Simulation summary

Formula; Space group; Method; Result; measured
Tl5O4F2; C2/m; r2SCAN+rVV10; "density 9.09 g/cm³; cohesive energy Ec 3.33 eV/atom; electronic DOS g(EF) 0.145 per eV per atom"; -
LiFe5O8; F-43m; r2SCAN+U; volume 10.6 Å³/atom; LiFe5O8 (P4332): volume 10.32 Å³/atom (diffraction)
Cs2BaEuI6; P31c; DFT (PBE); volume 59.2 Å³/atom; -
Pb2YSbO6; Fm-3m; DFT (r2SCAN); electronic dielectric permittivity εel (r2SCAN meta-GGA) 5.60; -
La2MoO6; I-42m; r2SCAN+rVV10; "density 5.29 g/cm³; cohesive energy Ec 6.63 eV/atom"; -
La10Te9; P4/m; r2SCAN+rVV10; magnetization M 0.00 μB per atom; -
NiMnSc2O6; P21/c; r2SCAN+U; bulk elastic modulus 201 GPa; -
HfTe5; Cmcm; r2SCAN+rVV10; computed electronic band gap of an unsupported layer 0.00 eV; -
Na2ZnGeO4; Pc; DFT (r2SCAN); magnetization M 0.00 μB per atom; -
Eu2OsH6; I4/mmm; DFT (r2SCAN); "largest atomic magnetic moment 6.61 Bohr magnetons; μ_0M_s 1.35 T; magnitude of the spin polarization at the Fermi level 100 %; E(lowest non-FM order) − E(FM) 11 meV per magnetic atom"; -
Al3AsP2; Cmc21; G0W0@r2SCAN, before the exciton; computed G₀W₀ quasiparticle gap (excitonic effects neglected) 2.94 eV; -
La3ZrSb5; P63/mcm; DFT (r2SCAN); bulk elastic modulus 63 GPa; -